Simulation summary

CsSb$_2$F$_7$ (space group C2/c), (11$\bar{1}$) face by r2SCAN+rVV10 -> surface energy γ 0.24 J m-2
CrTiTe4 (space group C2/m), scheme: MBD-FI, parts: layers by HSE06+MBD-FI (on r2SCAN+rVV10's structures) -> exfoliation energy E$_{exf}$ from HSE06 with the MBD-FI dispersion correction 19.83 meV/Å²
Zn$_8$GaSi$_7$Sb$_{16}$ (space group I$\bar{4}$), (101) face by r2SCAN -> surface energy γ 0.65 J m-2
Ga$_{15}$AlTe$_8$Se$_{32}$ (space group I$\bar{4}$) by HSEsol -> calculated VBM–CBM gap 2.19 eV
Sr$_2$CuGeSi$_2$ (space group Fmmm), (110) face by PBEsol -> surface energy γ 1.00 J m-2
Pt$_4$Ag (space group I4/m) by r2SCAN -> magnetic moment 0.00 μB per atom
SrAg$_2$GeS$_4$ (space group I$\bar{4}$2m) by r2SCAN -> atomic volume 22.5 A^3/atom
GeSi2O6 (space group C2) by r2SCAN -> average surface energy of the equilibrium crystal shape 0.97 J m-2, area fraction of the dominant facet family in the Wulff shape 50 %, equilibrium morphology flatness 2.35
SrHf$_4$N$_6$ (space group Cmcm) by r2SCAN -> bulk modulus K 196 GPa
Rb$_6$OBr$_4$ (space group R$\bar{3}$c) by r2SCAN -> atomic volume 37.2 A^3/atom; vs lab value: volume = 36.95 Å³/atom (diffraction)
RuVTe$_3$ (space group P2$_1$/m), compare: mixture by PBEsol -> volume calculated with the PBEsol functional 24.52 A^3/atom, E$_f$ (PBEsol) -0.195 eV per atom, largest atomic magnetic moment calculated with the PBEsol functional 0.00 μB
Sb$_2$TeSe$_2$ (space group R3m), (01$\bar{1}$8) face by r2SCAN+D4 -> surface energy γ 0.29 J m-2
ZrW$_7$Si$_{16}$O$_{48}$ (space group C2) by r2SCAN+U (remark: the magnetic order is undecided) -> maximum local magnetic moment 0.92 μB, saturation magnetisation μ_0M_s 0.18 T, E(lowest non-FM order) − E(FM) 0.0 meV per magnetic atom
CuTaO$_3$ (space group C2/m) by HSE06 -> smallest vertical energy difference, up to 5 eV, between the electron band and the next band near the conduction band edge in HSE06 0.43 eV
inverse spinel NFO (space group P4$_1$22) by r2SCAN+rVV10 -> density 5.48 g/cm³, ΔE vs. competing phases -37 meV per atom, cohesive energy 5.36 eV per atom; vs lab value: NiFe2O4 (inverse spinel, Fd-3m): density = 5.37 g/cm³ (298 K, X-ray density)
CaSn2O3 (space group Pnma), (010) surface by r2SCAN -> ionization potential 3.89 eV
Ca$_{16}$Sn$_{15}$PO$_{48}$ (space group P$\bar{1}$) by r2SCANh -> E$_f$ -2.47 eV per atom
Li2CdSnS4 (space group Pmn21), (120) surface by r2SCAN+rVV10 -> surface energy γ 0.42 J m-2
Zr$_2$Mo$_2$C$_3$ (space group C2/m), dilute-limit Ga incorporation by r2SCAN -> gallium heat of solution 2.27 eV, solution energy of Ga referenced to its chemical potential at saturation 2.88 eV, ΔV per Ga atom 0.5 Å³
SrZnPF (space group P4/nmm) by HSE06 -> calculated VBM–CBM gap 1.71 eV
MgTa$_2$N$_4$ (space group Cmcm), point defect Cl$_{\mathrm{i}}$ by the study of a defect (r2SCAN, against HSE06's band edges) -> defect formation energy E$_f$ (E$_F$ at midgap, most favorable chemical potentials) 6.45 eV, interstitial E$_f$ at E$_F$ = E$_g$/2 (elemental chemical potential) 4.13 eV
Mg$_5$Pd$_3$ (space group I4/mcm), (101) face by r2SCAN+rVV10 -> surface energy γ 1.13 J m-2
Li$_2$Ga$_3$SbO$_8$ (space group P4$_3$32) by r2SCAN -> density 5.33 g/cm³, ΔE vs. competing phases 13 meV per atom, cohesive energy 4.68 eV per atom
W$_3$Mo (space group Fm$\bar{3}$m), dilute-limit Nb incorporation by r2SCAN -> niobium heat of solution -0.43 eV, solution energy of Nb referenced to its chemical potential at saturation 0.02 eV, ΔV per Nb atom 1.6 Å³, Nb–vacancy binding energy 0.01 eV